First-principles data

compound	symmetry	case	experimental value	method	remark	theoretical energy band gap [eV]
ordered Ge0.25Si0.75O2	Cmmm, orthorhombic	(001) biaxial strain, ε = +1.5%	-	HSE06@PBE	-	5.74
ordered Ge0.5Sn0.5O	P4mm, tetragonal	-	-	PBE0@PBE	-	1.96
Ti5Te4	I4/m	at 2 GPa	-	r2SCAN+rVV10	-	0.00
As4SeO	Pc, monoclinic	external pressure of 3 GPa	-	PBEsol+D3(BJ)	-	0.00
cubic LaAlO3	Pm-3m	at 2 GPa	LaAlO3 (amorphous) at ambient pressure: band gap = 5.6 eV	DFT (PBEsol)	-	3.44
HT-clinoenstatite magnesium metasilicate	-	-	MgSiO3 (enstatite, Pbca): band gap = 8.8 eV (300 K, normal-incidence specular reflectance)	HSE06@PBE	-	6.33
ordered In0.75Ga0.25As0.75Sb0.25	Pmm2, orthorhombic	-	-	DFT (PBEsol)	-	0.00
CrMoN2	P-3m1, trigonal	(10-10) biaxial strain, ε = +1%	-	DFT-LDA	doubtful	0.00
W2Mo2Se7Te	P3m1	+3% biaxial strain in the (0001) plane, other dimensions held	-	HSE06@PBE	-	1.01
PbCd6HgSe8	Pm	-	-	DFT-LDA	-	0.34
willemite-II silicon nitride	I-43d, cubic	-	Si3N4 (amorphous): band gap = 5.0 eV (stoichiometric)	PBE+D4	-	4.18
Rh5B4	P63/mmc, hexagonal	[11-20] axis strained uniaxially by -0.5%	-	DFT (PBEsol)	-	0.00
Ga4P3As	Amm2	+0.75% uniaxial strain along [100]	GaP0.75As0.25 (alloy, F-43m): band gap = 2.12 eV (300 K, indirect, single-crystal epitaxial film, optical measurement)	HSE06@PBE	-	2.04
ScBiFe2O6	R3, rhombohedral	-	-	r2SCAN meta-GGA	-	0.00
ordered Ba0.5Sr0.5Hf0.5Ti0.5O3	P4/mmm, tetragonal	-	-	optB88-vdW	-	2.42
ordered Ge0.125Si0.875	C2/m, monoclinic	(010) biaxial strain, ε = -1.5%	-	r2SCAN meta-GGA	-	0.52
selenium monobromide (SeBr)	Aea2, orthorhombic	external pressure of 8 GPa	-	HSE06@PBE	-	0.86
wurtzite AlN	P63mc	-	band gap = 6.2 eV (2H, direct)	GW (G0W0 from PBE)	-	5.87
LaRu2Si2	I4/mmm	-	band gap = 0 eV (ThCr2Si2 type, a metal, no gap)	WC+SOC	-	0.00
PbMgS2	R3m, rhombohedral	external pressure of 6 GPa	-	HSE06@PBE	-	1.37
Na3BiO4	Cmmm	-	Na3BiO4 (monoclinic, P2/c): band gap = 2.61 eV (powder)	GLLB-SC	-	2.91
RuCoNiSi6	I4mm	at 6 GPa	-	DFT (PBEsol)	-	0.00
cubic SrHfO3	Pm-3m	-	band gap = 6.1 eV (cubic perovskite)	DFT (PBE)	-	3.83
germanium dioxide (GeO2)	Ima2, orthorhombic	-	GeO2 (rutile, P42/mnm): band gap = 4.68 eV (10 K, optical absorption)	HSE06@PBE	-	5.52
MgGeO2	Cm	-	-	HSEsol	-	2.14
YScN2	P4/mmm, tetragonal	-	-	PBE+D2	doubtful: so small a gap may close between the k-points	0.05
Pb2TiVO6	P4/mmm, tetragonal	-	-	WC	-	0.00
CsLaTi2S6	P-6m2, hexagonal	external pressure of 1.5 GPa	-	DFT (PBEsol)	-	0.00
ordered YSc0.5In0.5N2	P2/m, monoclinic	-	-	GW (G0W0 from PBE)	-	1.47
KCuMoN2	P-4m2	-1% uniaxial strain along [100]	-	BLYP	-	0.00
ordered Hf0.5Ti0.5SiO4	P2, monoclinic	-	-	mBJ	-	3.53
MnCo3	R-3m, rhombohedral	(0001) biaxial strain, ε = -0.5%	-	DFT (PBEsol)	-	0.00